Simulation summary

SrTeO3 (P21/m) by PBEsol (remark: doubtful) → ρ_calc 5.408 g/cm³, c 6.858 angstrom [lab value: SrTeO3 (phase not stated): density 4.82 g/cm³]
Li3AlGa2O6 (C2/m) by PBE → ρ_calc 4.417 g/cm³, mean nearest-neighbour distance 2.003 angstrom, a-axis lattice constant 5.037 angstrom, lattice constant b 8.724 angstrom, c 5.129 angstrom, conventional unit cell angle β 109.1 degrees
I-AuBr (I41/amd) by PBEsol → ρ_calc 8.243 g/cm³, mean nearest-neighbour distance 2.407 angstrom, a-axis lattice constant 7.052 angstrom, c 8.971 angstrom, average distance between Br and its 2 nearest neighbours 2.407 angstrom [lab value: a = 6.94, c = 9.252 Å (diffraction); AuBr (phase not stated): density 7.9 g/cm³]
HfScB4 (Immm) by PBEsol → ρ_calc 7.556 g/cm³, mean nearest-neighbour distance 2.036 angstrom, a-axis lattice constant 3.126 angstrom, lattice constant b 5.417 angstrom, c 6.922 angstrom, average distance between Hf and its 12 nearest neighbours 2.502 angstrom
Ge3SiC (Cm) by LDA → ρ_calc 5.051 g/cm³, mean nearest-neighbour distance 2.055 angstrom, a-axis lattice constant 18.82 angstrom, lattice constant b 3.617 angstrom, c 5.172 angstrom, conventional unit cell angle β 105.5 degrees
cubic AlSb by PBEsol → ρ_calc 4.208 g/cm³, mean nearest-neighbour distance 2.671 angstrom, average distance between Al and its 4 nearest neighbours 2.671 angstrom [lab value: density 4.26 g/cm³ (cubic, 298 K)]
Co2 Fe1 Pd5 (Pm) by PBEsol → ρ_calc 10.99 g/cm³, mean nearest-neighbour distance 2.562 angstrom, a-axis lattice constant 5.442 angstrom, lattice constant b 2.682 angstrom, c 7.303 angstrom, conventional unit cell angle β 90.13 degrees
In2AlGa5O12 (P1) by PBE → ρ_calc 5.659 g/cm³, mean nearest-neighbour distance 1.906 angstrom, a-axis lattice constant 6.312 angstrom, lattice constant b 6.540 angstrom, c 6.774 angstrom, average distance between Ga and its 4 nearest neighbours 1.904 angstrom
As1 Ba8 Bi2 P1 (Amm2) by PBE → ρ_calc 5.382 g/cm³, mean nearest-neighbour distance 3.432 angstrom, a-axis lattice constant 7.397 angstrom, lattice constant b 7.324 angstrom, c 18.48 angstrom, average distance between As and its 9 nearest neighbours 3.653 angstrom
C1 N2 Nb1 Ta2 (Amm2) by PBE → ρ_calc 11.63 g/cm³, mean nearest-neighbour distance 2.105 angstrom, a-axis lattice constant 2.929 angstrom, lattice constant b 9.229 angstrom, c 5.226 angstrom, average distance between Ta and its 3 nearest neighbours 2.187 angstrom
Na2 Nb1 O6 Sb1 (R-3) by PBE → ρ_calc 4.913 g/cm³, mean nearest-neighbour distance 2.072 angstrom, average distance between Na and its 3 nearest neighbours 2.397 angstrom
HfTiZr2O8 (C222) by PBEsol → ρ_calc 5.546 g/cm³, mean nearest-neighbour distance 2.004 angstrom, a-axis lattice constant 5.558 angstrom, lattice constant b 10.39 angstrom, c 5.565 angstrom, average distance between Hf and its 6 nearest neighbours 2.075 angstrom